[DFT (r2SCAN)] F12 H1 I2 K1 [I4/mcm, No. 140]: bulk over shear modulus = 2.79, longitudinal sound speed = 2.96 km/s, transverse sound speed = 1.45 km/s, mean sound speed = 1.63 km/s, Debye temperature = 193 K, minimum lattice thermal conductivity = 0.52 W/(m K)
[DFT (r2SCAN)] Cr2Rh3Ir3 [Pmmm]: volume = 13.6 Å³/atom
[r2SCAN+rVV10 shifted to the HSE06 gap] CuSe6Br2 [P-1]: refractive index at long wavelengths = 2.96, electronic permittivity = 8.78, refractive index at 589 nm = 2.94, birefringence at long wavelengths = 0.729, birefringence at 589 nm = 0.782, onset of direct absorption at 1 per μm = 1.25 eV
[DFT (r2SCAN)] B3 Ca4 O10 Y1 [Cm, No. 8]: elastic constant (C46) = 5.5 GPa
[r2SCAN+rVV10] Br1 Cs2 Hg1 [Cmcm, No. 63]: interband ε2 (3 eV) = 0.74, interband ε2 (5 eV) = 1.3
[r2SCAN + SOC] C8H10BrN3O2 [Cc, No. 9]: valence spin splitting = 0.00 meV, conduction spin splitting = 1 meV
[DFT (r2SCAN)] Ag1 Ca1 Ga1 [C2/m, No. 12]: reflectance (450 nm) = 58 %, reflectance (550 nm) = 62 %, reflectance (633 nm) = 67 %, reflectance (650 nm) = 66 %
[DFT (r2SCAN)] Cr6 Mn1 V5 [Cmmm, No. 65]: states at the Fermi level per eV per atom of its element (V 3d) = 0.78, states at the Fermi level per eV per atom of its element (Cr 3d) = 0.44, states at the Fermi level per eV per atom of its element (Mn 3d) = 0.18
[DFT (r2SCAN)] Ac2ScInS6 [P21/c]: volume = 24.4 Å³/atom
[DFT (r2SCAN)] Y2Sc2Ge2C [I4/mmm]: elastic constant (C11) = 216 GPa, elastic constant (C12) = 36.1 GPa, elastic constant (C13) = 33.9 GPa, elastic constant (C33) = 188 GPa, elastic constant (C44) = 55.4 GPa, elastic constant (C66) = 78.0 GPa
[r2SCAN+rVV10] Bi1 Na3 [Fm-3m, No. 225]: volume = 27.1 Å³/atom
[r2SCAN+rVV10] Cs3P7 [P41]: electrons per atom (filled shells, Cs 5p) = 6.0, band centre from the valence band top (filled shells, Cs 5p) = -8.45 eV, electrons per atom (filled shells, P 3p) = 3.6, band centre from the valence band top (filled shells, P 3p) = -2.66 eV
[r2SCAN+rVV10] C18H20Au2N8 [P-1, No. 2]: energy above hull = 196 meV/atom, cohesive energy = 4.83 eV/atom, density = 2.63 g/cm³, formation energy with spin-orbit coupling = -0.010 eV/atom
[r2SCAN+rVV10] Cl1 La2 Tc2 [P63/mmc, No. 194]: quadrupole coupling size (Tc) = 12.7 MHz, highest NQR line (Tc) = 2.11 MHz, field gradient Vzz (Cl) = -0.06 ×10²¹ V/m², field gradient's asymmetry (Cl) = 0.00, quadrupole coupling size (Cl) = 0.109 MHz, highest NQR line (Cl) = 0.055 MHz
[DFT (r2SCAN)] Ca1 O3 Pd1 Sr1 [Imm2, No. 44]: gap slope with pressure = 3.9 meV/GPa, theoretical gap slope with log volume = -0.43 eV, theoretical least direct gap slope with log volume = -1.50 eV, hydrostatic bulk modulus = 110 GPa
[r2SCAN+rVV10] C6H8N2S4 [P21/c]: volume = 11.4 Å³/atom; vs measured: volume = 12.12 Å³/atom (293 K, diffraction)